At the GGA-PBEsol level, rhombohedral Sr2F3Cl in #160 shows a Voigt–Reuss–Hill shear modulus of 18.84 GPa, a VRH-averaged elastic modulus E of 49.48 GPa, a second-order elastic constant C11 of 84.66 GPa, a second-order elastic constant C12 of 32.68 GPa and a second-order elastic constant C13 of 26.48 GPa.
According to GFN1-xTB (tight binding), hexagonal WS2 (tungsten disulphide) in #194 (+2% biaxial strain in the (0001) plane, other dimensions held) has a lowest optical phonon frequency at Γ (imaginary shown as negative) of 20.65 1/cm.
At the PET-MAD-S 1.6 (machine-learned potential) level, hexagonal lanthanum titanium molybdenum nitride (La2TiMoN4) in #187 shows a lowest optical phonon frequency at Γ (imaginary shown as negative) of 77.01 1/cm.
At the GGA-PBE level, rhombohedral magnesium indium aluminum oxide (MgInAlO4) in #160 shows a hole effective mass (harmonic mean over directions) of 2.708 m_e, a Voigt–Reuss–Hill shear modulus of 66.14 GPa, a VRH-averaged elastic modulus E of 173.7 GPa, a second-order elastic constant C11 of 240.2 GPa and a second-order elastic constant C12 of 118.5 GPa.
According to SevenNet-l3i5 (machine-learned potential), wurtzite-derived orthorhombic zinc tin nitride in #33 has a cell volume per atom of 14.0 Å³ per atom.
According to MACE-MPA-0 (machine-learned potential), orthorhombic Y-Co-Cu compound YCoCu in #74 has a formation energy of -0.15 eV per atom.
At the MACE-MPA-0 (machine-learned potential) level, tetragonal bismuth lutetium aluminum oxide (Bi2LuAlO6) in #123 shows a cell volume per atom of 13.1 Å³ per atom.
According to rev-vdW-DF2, monoclinic W2SnMoSe4Te4 in #8 has a unit cell dimension a of 28.35 Å, a cell length b of 3.480 Å, a c lattice constant of 6.080 Å, a volumetric mass density of 7.890 g/cm³, a mean nearest-neighbor separation of 2.654 Å and a lattice angle β of the conventional cell of 98.72 degrees.
At the PBEsol0 level, rhombohedral scandium gallium oxide (ScGaO3) in #161 shows a calculated smallest direct gap of 5.904 eV.
According to GFN1-xTB (tight binding), Ru7Co in Im-3m has a second-order elastic constant C11 of -40.78 GPa, a second-order elastic constant C12 of 294.1 GPa and a second-order elastic constant C44 of 41.03 GPa.
At the r²SCAN+rVV10 level, orthorhombic thorium molybdenum boride (ThMoB4) in #65 (remark: doubtful: it includes the strain energy of another functional's geometry) shows a formation energy of -0.61 eV per atom.
At the SCAN level, rhombohedral lithium actinium mercury germanide (LiAc4HgGe2) in #166 (remark: doubtful: it includes the strain energy of another functional's geometry) shows a formation energy of -0.49 eV per atom.
At the rVV10 level, orthorhombic ScVSiGe in #26 (-2.4% biaxial strain in the (100) plane) (remark: doubtful) shows a density of states N(E) averaged over approximately EF ± 0.2 eV of 0.363 states/eV per atom.
According to PBE+SOC, cubic perovskite rubidium germanium iodide has a formation energy of -0.88 eV per atom.
According to r²SCAN, CuAu-ordered In0.5Ga0.5Sb has a calculated band gap Eg of 0.00 eV. When In0.5Ga0.5Sb (alloy, F-43m) is measured, the band gap is 0.43 eV.
According to PBE+D3(BJ), 1T-niobium diselenide (-1% biaxial strain in the (0001) plane) (remark: without LO-TO splitting) has a highest optical phonon frequency at Γ of 315 1/cm.
According to GGA-PBEsol, tetragonal sodium copper lutetium oxide (NaCuLu2O4) in #119 has a cell volume per atom of 12.3 Å³ per atom.
At the LAK level, MoWO6 in P4mm (remark: doubtful) shows an electron band mass of 0.29 m_e.
At the PBEsol+D3(BJ) level, Ga3P2As in P3m1 shows a calculated band gap Eg of 1.26 eV.
According to CHGNet 0.3.0 (machine-learned potential), hexagonal PbTe (lead(II) telluride) in #194 has a cell volume per atom of 35.6 Å³ per atom. Experiment gives PbTe (Fm-3m) a volume of 33.61 Å³/atom (298 K, diffraction).
According to GGA-PBEsol, rhombohedral ordered Ga0.5Al0.5As0.5Sb0.5 in #160 (remark: without LO-TO splitting) has a highest optical phonon frequency at Γ of 323 1/cm.
According to LDA+U, rhombohedral CuGaO2 (copper gallium oxide) in #160 (at 1.5 GPa) has a cell volume per atom of 11.2 Å³ per atom. Measurements on CuGaO2 (R-3m) at ambient pressure find a volume of 11.32 Å³/atom (diffraction).
According to PBE+D3(BJ), α-magnesium dichloride has a Voigt–Reuss–Hill shear modulus of 12.90 GPa, a VRH-averaged elastic modulus E of 32.53 GPa, a second-order elastic constant C11 of 73.09 GPa, a second-order elastic constant C12 of 18.60 GPa and a second-order elastic constant C13 of 7.55 GPa.
According to PW91, orthorhombic ordered Sc0.625In0.375N in #25 has a calculated band gap Eg of 0.96 eV.